Computed values

With PBEsol, we obtain for Cu2Ga4As2Se3S (#5) a bulk elastic modulus of 72 GPa.

With r2SCAN, we obtain for Al2SSe2 (#109) an E_form of -1.1 eV/atom.

Calculations on RhZn2Al (I-4m2) with PET-OMat-S (machine-learned potential) yield an elastic constant C44 of 71.19 GPa and a νH of 0.342.

Calculations on BaMgTe2 (#166) with LDA (remark: without LO-TO splitting) yield a top zone-centre optical mode of 212 1/cm.

With LDA, we obtain for LiLu2TaO6 (P21/c) (remark: doubtful) a directional harmonic mean hole mass ⟨1/mh*⟩⁻¹ of 2.785 m₀.

With PBEsol, we obtain for NaBaLaWO6 (#216) an E_form of -2.7 eV/atom.

Calculations on Na2Li2CaP2 (#166) (lattice parameters set to Na2Li2SrP2 values) with SG4 yield a wavenumber of the lowest-lying optical phonon at the Brillouin zone centre (negative if imaginary) of 114.7 1/cm.

Calculations on TaNbAsP (#7) with SevenNet-l3i5 (machine-learned potential) yield a bulk elastic modulus of 184 GPa.

Calculations on BaZrN2 (#122) with PBEsol yield a static k value of 17.

With PBEsol, we obtain for V2MoRu (#123) a wavenumber of the lowest-lying optical phonon at the Brillouin zone centre (negative if imaginary) of 147.3 1/cm.

With MACE-MPA-0 (machine-learned potential), we obtain for Ti4ZrC4 (#87) a volume of 12 Å^3/atom.

Calculations on BaSeBr (Immm) (-1.5% uniaxial strain along [010]) with LDA yield an energy relative to the unstrained structure of 0.546 meV per atom and a uniaxial stress σ (positive in tension) of -0.307 GPa.

Calculations on bixbyite indium sesquioxide (#206) (+2.4% isotropic strain within the (001) plane) with GW (G0W0 from r2SCAN) yield a calculated minimum direct band gap of 1.734 eV. In experiments on unstrained In2O3 (Ia-3), the band gap is 2.95 eV (ceramic, diffuse reflectance).

With LDA (VWN), we obtain for Zn3CoN (#123) (+2% strain applied along the [001] axis) a calculated VBM–CBM gap of 0.0 eV.

Calculations on Co2PtNiAlSi (#24) (-1.5% isotropic strain within the (100) plane) with HSE06 yield a calculated VBM–CBM gap of 0.0 eV.

With PBEsol, we obtain for PdAuCu (#107) (lattice parameters set to PdAuAg values) a density of states N(E) averaged over approximately EF ± 0.2 eV of 0.445 states/eV per atom, a ⟨vF⟩ of 7.191 10⁵ m/s, a Drude plasma energy ħω_p averaged over directions of 6.546 eV, an intraband plasma energy for polarisation parallel to the basal plane of 6.628 eV, a free-carrier plasma energy in the c direction of 6.377 eV and a bulk resistivity × MFP, directional mean of 9.171 10⁻¹⁶ Ω m².

Calculations on Ga5NP4 (R3m) with PET-OMAD-S+D3(BJ) (machine-learned potential) yield a GH of 46.99 GPa, a Young's modulus (Voigt–Reuss–Hill average) of 120.7 GPa, an elastic constant C11 of 158.0 GPa, an elastic constant C12 of 61.31 GPa, an elastic constant C13 of 51.96 GPa and an elastic constant C33 of 195.6 GPa.

With PET-OMat-S+D3(BJ) (machine-learned potential), we obtain for InGa4PAs4 (#160) a wavenumber of the lowest-lying optical phonon at the Brillouin zone centre (negative if imaginary) of 33.66 1/cm.

Calculations on ordered Al0.25Ga0.75P (#156) with LDA yield a wavenumber of the lowest-lying optical phonon at the Brillouin zone centre (negative if imaginary) of 62.85 1/cm.

With r2SCAN, we obtain for Ba3Y2S6 (#139) a volume of 31 Å^3/atom.

With PET-MAD-S 1.6+D3(BJ) (machine-learned potential), we obtain for Cd3Hg2Zn3S8 (#156) a volume of 23 Å^3/atom.

Calculations on LaTi2Zn (P4/mmm) with r2SCAN+D3(BJ)-ATM yield an E_form of 0.1 eV/atom.

With PBEsol0, we obtain for Ca3Hf2PbO9 (#164) a wavenumber of the lowest-lying optical phonon at the Brillouin zone centre (negative if imaginary) of -217.1 1/cm.

Calculations on zinc(II) sulfide (#156) with r2SCAN yield a volume of 20 Å^3/atom. Experimentally, ZnS (10-layer polytype, P63mc) has a volume of 19.76 Å³/atom (diffraction).

Calculations on Ti2GaN (R3m) with HSE06 yield a density of states N(E) averaged over approximately EF ± 0.2 eV of 0.333 states/eV per atom and a ⟨vF⟩ of 4.638 10⁵ m/s.

With r2SCAN, we obtain for CsZnAs (P63/mmc) an E_form of -0.6 eV/atom.

With MACE-MPA-0 (machine-learned potential), we obtain for IrNiGe4 (#123) an elastic constant C44 of 29.72 GPa, a νH of 0.388, a vL (polycrystal) of 4.316 km/s, an aggregate shear-wave velocity VS of 1.845 km/s and a Debye temperature derived from elastic moduli of 242.2 K.

Calculations on ZrTiBSe (#160) with HSE06 (remark: doubtful: it includes the strain energy of another functional's geometry) yield an E_form of -1.1 eV/atom.

With PBEsol+D3(BJ), we obtain for Au2Al2Se3S (#6) (remark: doubtful: it relaxed to a cell whose proportions differ from the given one's by over 8%) a wavenumber of the lowest-lying optical phonon at the Brillouin zone centre (negative if imaginary) of 42.23 1/cm.

With r2SCANh, we obtain for Li2ZnPbO4 (#121) a calculated VBM–CBM gap of 2.1 eV.

Calculations on TiMn2Ga (Fm-3m) with r2SCAN+rVV10 (remark: doubtful) yield a volume of 14 Å^3/atom.

With MS-PBEl, we obtain for TiTaAl6 (#123) an E_form of -0.4 eV/atom.